Computed values

| Crystal | Space group | System | Functional | Remark | Result | expt. |
|---|---|---|---|---|---|---|
| CdPbSSe | P6_3mc, No. 186 | - | DFT-PBE | without LO-TO splitting | top optical phonon 209 cm⁻¹ | - |
| SnTi2SrO6 | P4/mmm, No. 123 | - | DFT (r2SCAN) | - | volume 12 Å³ per atom | - |
| Fe3MoGe4 | R3, No. 146 | - | MACE-MPA-0 (machine-learned potential) | - | elastic constant C44 68.25 GPa | - |
| AuIn2Sb3 | P-3m1, No. 164 | - | DFT-PBEsol | - | volume 26 Å³ per atom | - |
| Ir3TiSi3Ge | Pm, No. 6 | - | SevenNet-0 (machine-learned potential) | doubtful: it relaxed to a cell whose proportions differ from the given one's by over 8%; without LO-TO splitting | top optical phonon 388 cm⁻¹ | - |
| WAu2S4 | P-42m, No. 111 | under uniaxial strain of -1.5% in the [110] direction | PBE+D3(BJ) | - | energy relative to the unstrained cell 0.788 meV/atom; uniaxial stress, positive in tension -0.666 GPa | - |
| MnFeAuAl | F-43m | on the lattice of MnFeNiAl | hybrid DFT (HSE06) | - | largest spin moment on one atom 3.489 μB | - |
| VSe2 | - | two-dimensional structure | DFT (LDA) | - | density of states within about 0.2 eV of the Fermi level 0.807 states/eV per atom; largest spin moment on one atom 0.003 μB | - |
| BaAuInAs2 | P3m1 | +1.5% uniaxial strain along [0001] | DFT-PBEsol | - | lattice constant a 4.440 Å; lattice constant c 8.011 Å; density 7.271 g/cm³; mean distance to the nearest neighbour 2.775 Å; shortest distance from As to its first shell of neighbours 2.564 Å; longest distance from As to its first shell of neighbours 2.764 Å | - |
| ordered Mg0.5Zn0.5O | R-3m, No. 166 | under uniaxial strain of -1% in the [0001] direction | PBEsol+D3(BJ) | - | calculated smallest direct gap 3.199 eV | Mg0.5Zn0.5O (alloy, P63mc): band gap = 4.5 eV (film) |
| InAlN2 | P3m1 | - | DFT-PBE | - | shear modulus (Hill average) 75.44 GPa; Young's modulus (Hill average) 194.0 GPa; elastic constant C11 252.0 GPa; elastic constant C12 99.42 GPa; elastic constant C13 85.42 GPa | - |
| MgGeN2 | P2_1/c, No. 14 | ε_biax = +1% in the (010) plane | revTPSS | - | energy relative to the unstrained cell -0.175 meV/atom; mean in-plane stress, positive in tension 1.844 GPa | - |
| wurtzite CdSe | P6_3mc, No. 186 | - | PBE+D3(BJ) | - | bulk modulus 50 GPa | bulk modulus = 55 GPa |
| BiTiSc2O6 | R3, No. 146 | - | DFT-PBE | - | largest spin moment on one atom 0.157 μB | - |
| TaCrC2 | P4/mmm, No. 123 | - | DFT-PBE | - | bulk modulus 271 GPa | - |
| ordered Hf0.5Zr0.5O2 | P-4m2, No. 115 | - | revPBE | - | volume 12 Å³ per atom | - |